Simulation summary

Q: What does r²SCAN+U give for MnCr2O4 (Fd-3m)?
A: The mean atomic volume is 10.8 Å^3/atom.
Experiment gives it a volume of 10.72 Å³/atom (diffraction).

Task: estimate the r²SCAN+U result for CrVBr4 (C2/c).
Answer: formation energy ΔEcp relative to the most competing phases 9 meV per atom